Within PBEsol, Lu2Mn3Fe (space group R-3m) is found to have a crystallographic density D_x of 11.01 g/cc, an average nearest-neighbor distance of 2.592 Å, a cell length a of 4.869 Å, a unit cell dimension c of 12.58 Å and an average of the 16 shortest interatomic distances from the Lu site of 2.940 Å.

Within HSE06, YPdAg4 (space group R3m) (remark: without LO-TO splitting) is found to have a maximum zone-center phonon frequency (no LO-TO splitting) of 259 1/cm.

ScRh2NiB (space group P4/mmm) was studied in MACE-MPA-0 (machine-learned potential), where its bulk modulus B_0 equals 177 GPa.

Within r2SCAN, TiCo3 (space group R-3m) (remark: doubtful) is found to have an atomic volume of 11.5 Å3/atom. In the lab, TiCo3 (Pm-3m) shows a volume of 11.38 Å³/atom (diffraction).

Cu2CdHfSe2Te2 (space group Fmm2) (+1% (001) biaxial strain, out-of-plane dimension fixed) was studied in LDA, where its E(ε) − E(0) equals 2.004 meV per atom and its average in-plane stress (tensile positive) equals 1.329 GPa.

MgCdZn3Se5 (space group Imm2) was studied in PBEsol0, where its calculated smallest valence-to-conduction band gap at the same k-point equals 2.844 eV.

Within r2SCAN, CaMgGe (space group F-43m) is found to have a ΔH_f of -0.58 eV per atom.

Within LDA, VRu2Cd (space group Fm-3m) (at a pressure of 10 GPa) is found to have an electronic DOS in a window of about ±0.2 eV centered on the Fermi energy of 1.110 states/eV per atom and a Fermi-surface average of v_F of 2.681 10⁵ m/s.

SrCu2P (space group I-4m2) was studied in r2SCAN+rVV10 (remark: doubtful: it includes the strain energy of another functional's geometry), where its ΔH_f equals -0.46 eV per atom.

Within RS-DDH, β-beryllium nitride ((0001)-plane biaxial strain: -1.2%) is found to have a calculated band-gap energy of 5.17 eV. As measured, Be3N2 (Ia-3) has a band gap of 3.8 eV (film, ellipsometry).

Within r2SCAN+D4, GaSiO3 (space group P-31m) (remark: without LO-TO splitting) is found to have a maximum zone-center phonon frequency (no LO-TO splitting) of 834 1/cm.

Within HSE06, La3O4Br (space group P4/mmm) (using the Ac3O4Br cell parameters) is found to have a calculated smallest valence-to-conduction band gap at the same k-point of 4.311 eV.

Within LDA, CaAl2Se4 (space group Cccm) (remark: doubtful: it includes the strain energy of another functional's geometry) is found to have a ΔH_f of -1.20 eV per atom.

Within rMS-RPBEl, Pd3PtSn4 (space group Pm) is found to have an atomic volume of 19.3 Å3/atom.

Within LAK, SrCaAsI (space group R3m) is found to have a ΔH_f of -1.64 eV per atom.

Zn2SnPbSb4 (space group I-4) (at a pressure of 1.5 GPa) was studied in PET-OMat-S (machine-learned potential) (remark: without LO-TO splitting), where its maximum zone-center phonon frequency (no LO-TO splitting) equals 199 1/cm.